With HSE, we obtain for monoclinic Al2In3NAs4 (Cm, #8) a mixing energy relative to In5NAs4 and Al5NAs4 in the Imm2 structure of -7.811 meV/atom.
With HSE, we obtain for PbPo (F-43m) a V/N of 51.1 Å^3/atom. Experimentally, PbPo (Fm-3m) has a volume of 35.77 Å³/atom (diffraction).
With r²SCAN, we obtain for tetragonal Sr3Co2O6 (I4/mmm, #139) a mean density of states in a window of roughly ±0.4 eV centred on EF of 0.522 states/eV per atom, a spin polarization around the Fermi energy of -70.93 % and a largest local spin magnetic moment μ_spin of 2.457 Bohr magnetons.
With r²SCAN, we obtain for tetragonal CaMgZn (I4mm, #107) (constrained to the CaMgCu lattice) a ρ(300 K) of 13.8 μΩ cm.
With GGA-PBEsol, we obtain for trigonal InGa2PSb2 (P3m1, #156) (P = 6 GPa) a mean density of states in a window of roughly ±0.2 eV centred on EF of 0.096 states/eV per atom.
Calculations on CoAl7 (P2/m) (on the lattice of AgAl7) with r²SCAN yield a mean density of states in a window of roughly ±0.2 eV centred on EF of 0.486 states/eV per atom.
Calculations on monoclinic AgGa2Si5 (C2/m, #12) with GGA-PBEsol yield a ΔHf of 0.33 eV/atom.
Calculations on cubic NbPt3 (Pm-3m, #221) with AM05 yield a mean density of states in a window of roughly ±0.4 eV centred on EF of 1.139 states/eV per atom.
Calculations on tetragonal Mo2IrZn (P4/mmm, #123) with r²SCAN (remark: without LO-TO splitting) yield a highest-frequency Γ mode without LO–TO splitting of 241 cm-1.
With rev-vdW-DF2, we obtain for InGaS2 (R3m) (-3% biaxial strain in the (0001) plane, other dimensions held) a strain energy of 16.48 meV/atom and an average in-plane normal stress (+ tensile, − compressive) of -3.886 GPa.
Calculations on rhombohedral InGa3Te2Se2 (R3m, #160) (under biaxial strain of -0.5% in the (0001) plane) with rVV10 yield a strain energy of 0.358 meV/atom and an average in-plane normal stress (+ tensile, − compressive) of -0.390 GPa.
Calculations on hexagonal ZrAgSn (P63mc, #186) with AM05 yield a mean density of states in a window of roughly ±0.2 eV centred on EF of 0.348 states/eV per atom.
Calculations on trigonal GaAlBAs3 (P3m1, #156) (P = 10 GPa) with r²SCAN (remark: doubtful: two programs disagree under PBEsol) yield a mean phonon thermal conductivity κph at a temperature of 300 K of 38.05 W m⁻¹ K⁻¹, an in-plane (⊥ c) lattice thermal conductivity at 300 K of 43.43 W m⁻¹ K⁻¹, a κL,c(300 K) of 27.30 W m⁻¹ K⁻¹ and a Tr(κL)/3 at 300 K with zero isotopic mass variance of 38.73 W m⁻¹ K⁻¹.
Calculations on La2HfZrO7 (Cm) (at 5 GPa) with HSE yield a computed band gap Eg of 4.45 eV.
With GGA-PBEsol, we obtain for tetragonal CdSb2 (I4122, #98) a V/N of 30.6 Å^3/atom.
Calculations on Hg4BiSb7 (P3m1) with GGA-PBEsol yield a ΔHf of 0.03 eV/atom.